orthorhombic MoV₂O₈ [No. 35] / MACE-MPA-0 (machine-learned potential) / volume 14.1 Å³ per atom [experimental value: volume 13.18 Å³/atom (diffraction)]
ZrTeS4 [P2/m] / optB88-vdW / energy of formation -1.05 eV per atom
tetragonal SnRhBaGe₂ [No. 107] / DFT-PBEsol / density of states within about 0.2 eV of the Fermi level 0.353 states/eV per atom / shear modulus (Hill average) 40.43 GPa / Young's modulus (Hill average) 104.4 GPa / elastic constant C11 143.7 GPa / elastic constant C12 50.50 GPa / elastic constant C13 56.40 GPa
MgGaAlSeSTe2 [P1], +1.5% biaxial strain in the (010) plane, other dimensions held / HISS / theoretical smallest direct gap 3.075 eV